Computed values

r2SCAN predicts that B2RhRu [P-6m2, no. 187] has a ρ_calc of 9.24 g/cc, an energy relative to the most stable decomposition products of 80 meV per atom, a cohesive energy of the solid of 6.32 eV/atom and a DOS at the Fermi level of 0.54 per eV per atom.

r2SCAN+rVV10 gives Ac2BaSbTe2 [P-3m1, no. 164] a ρ_calc of 6.79 g/cc, an energy relative to the most stable decomposition products of -4 meV per atom, a cohesive energy of the solid of 4.78 eV/atom and a DOS at the Fermi level of 0.28 per eV per atom.

r2SCAN+rVV10 gives LiCu4Mg9BeAl5Te20 [I-4] a mean atomic volume of 30 Å^3/atom.

r2SCAN gives indium monotelluride (InTe) [P-62c, no. 190] a formation energy of -0.5 eV/atom. When InTe (I4/mcm) is measured, the formation enthalpy is -71.2 kJ/mol (298.15 K, direct synthesis in a calorimetric bomb).

r2SCAN+U predicts that Ni15O32Si8V [Cm, no. 8] has a net magnetic moment μ of 0.0 μ_B/atom.

HSEsol gives Ag8IIn8S7SbTe7 [P1, no. 1] a formation energy of -0.4 eV/atom.

HSEsol predicts that Be7Cu15Ge8RbTe32Zn [P1, no. 1] has a net magnetic moment μ of 0.0 μ_B/atom.

r2SCAN gives the (100) surface of CsLaTa2O7 [Pmc21] a surface energy γ of 0.3 J/m^2.

r2SCAN gives Al2Hg2S5 [C2, no. 5] a formation energy of -0.8 eV/atom.

r2SCAN+rVV10 predicts that Be2Te2TiZr [Amm2, no. 38] has a net magnetic moment μ of 0.0 μ_B/atom.

r2SCAN gives Y2Co9Si [Immm] a maximum on-site magnetic moment of 1.87 Bohr magnetons, a μ_0M_s of 1.00 T, a Fermi-level spin polarization magnitude of 57 % and an energetic preference for ferromagnetism over the lowest-lying alternative ordering of 72 meV per magnetic atom.

r2SCAN+rVV10 predicts that the NiRb2Te2 (21-1) surface [C2/m, no. 12] (no spin) has a surface energy γ of 0.4 J/m^2.

r2SCAN gives HfN2Y [R-3m, no. 166] a formation energy of -2.0 eV/atom.

r2SCAN+rVV10 predicts that Ag2CrGaSe4 [C2, no. 5] has a net magnetic moment μ of 0.4 μ_B/atom.

r2SCAN predicts that CsF8Ga4H3O4 [Cm, no. 8] has a ρ_calc of 3.95 g/cc, an energy relative to the most stable decomposition products of 43 meV per atom and a cohesive energy of the solid of 4.20 eV/atom.

r2SCAN+rVV10 gives the Ba4NiO6 (11-20) surface [R-3c, no. 167] (no spin) an ionization potential (IP) of 2.9 eV.

r2SCAN gives the Rh3Y (10-10) surface [P63/mmc, no. 194] (remark: on (10−10), next to Rh and Y) a N2 dissociation barrier starting from the gas-phase molecule at the r2SCAN level of 0.35 eV, a dissociation barrier of adsorbed N2 (r2SCAN) of 1.70 eV, a r2SCAN transition-state energy for N2 dissociation of 0.35 eV and a DFT-r2SCAN energy of side-by-side N2 dissociation products of 0.25 eV.

r2SCAN gives RhSn4 [I41/acd, no. 142] a formation energy of -0.2 eV/atom.

r2SCAN predicts that Ru2NbO6 [Pmmn] has a bulk modulus of 234 GPa.

HSE06 gives Al2BGa3La6O24Sc4 [I-4, no. 82] a formation energy of -3.2 eV/atom.

r2SCAN gives O9Si4Sr [P-6c2, no. 188] a bulk modulus of 146 GPa.

r2SCAN gives the (110) surface of Ba2Ca3B2C3N4 [Fmmm] a work function φ of 1.6 eV.

r2SCAN predicts that the N12Na3Ti8 (10-11) surface [P-3m1, no. 164] has a surface energy γ of 0.9 J/m^2.

r2SCAN gives AlBaLaO6Ti [F-43m, no. 216] a shear modulus G of 121 GPa and a Young's modulus E of 299 GPa.